First-principles data

Cu3SbSe4 (space group I-42m), (110) plane strained biaxially by -0.75% by HSE06 → calculated band gap 0.00 eV [observed: unstrained Cu3SbSe4 (I-42m): band gap = 0.31 eV]
Y8C2BiPb3 (space group Amm2), (001) plane strained biaxially by +0.8% by PBEsol → calculated band gap 0.00 eV
PtPd4Cu3 (space group Pmmm) by PBEsol → calculated band gap 0.00 eV
SRO (space group Pnma) by HSE06 → calculated band gap 0.00 eV [observed: band gap = 0 eV (a metal, no gap)]
Sr2CaGa2P4 (space group P1), +0.5% axial strain in the [100] direction by r²SCAN → calculated band gap 1.42 eV
Cs2Cu2ZrTe4 (space group P2), C222 ordering, 100% unlike pairs by HSE06 → calculated band gap 1.99 eV
BaGa4O7 (space group Pmn2_1), (001) plane strained biaxially by +0.5% by HSE06 → calculated band gap 4.64 eV
SiAs2O7 (space group P6_3/m) by DD-r²SCANH → calculated band gap 7.38 eV